Compound; Symmetry; Case; Functional; Remark; Result; measured
Ta2Nb5C7; C2/m, monoclinic; C2/m atomic arrangement with 33% mixed pairs; PET-OMat-S (machine-learned potential); -; heat of formation -0.6 eV per atom; -
CuPt-ordered Ga0.5Al0.5As; R3m, rhombohedral; -; GGA-PBEsol; -; average volume per atom 23 Å³/atom; -
ordered Hf0.25Zr0.75S2; Amm2, orthorhombic; -; GGA-PBE; -; harmonic average of the effective mass of holes over crystal directions 0.389 m₀; -
RuCoPt2Si8; P4mm, tetragonal; -; DFT-LDA; doubtful: it includes the strain energy of another functional's geometry; heat of formation -0.5 eV per atom; -
cubic perovskite LaAlO3; -; -1% axial strain in the [001] direction; MS2; -; "total energy per atom referenced to zero strain 1.096 meV atom⁻¹; uniaxial stress (+ tensile, − compressive) -3.020 GPa"; -
W3MoSe4Te4; P3m1; -; rev-vdW-DF2; -; "unit-cell edge length a 3.416 Å; cell length c 27.18 Å; mass density 8.908 g/cm^3; mean distance to the closest neighbouring atom 2.628 Å"; -
TaNiSi2; Pmm2; -; GGA-PBEsol; -; average volume per atom 14 Å³/atom; -
KAg2Cl3; Immm, orthorhombic; -; DFT-LDA; -; heat of formation -1.1 eV per atom; -
MgZnAl4O8; F-43m, cubic; -; GGA-PBE; -; heat of formation -2.8 eV per atom; -
In2GaN2Sb; Imm2; -; GGA-PBEsol; -; lowest q = 0 optical phonon frequency ν_opt (minus sign if imaginary) 67.30 1/cm; -
GeSb2SeTe3; -; atomically thin sheet; WC; doubtful; VBM depth below vacuum 5.0 eV; -
wurtzite AlSb; P6_3mc, hexagonal; biaxially strained by -2.25% in the (10-10) plane; PET-MAD-S 1.6+D3(BJ) (machine-learned potential); without LO-TO splitting; highest optical phonon frequency at Γ 342 1/cm; unstrained AlSb (F-43m): highest zone-centre phonon = 319 cm⁻¹ (infrared reststrahlen reflectivity)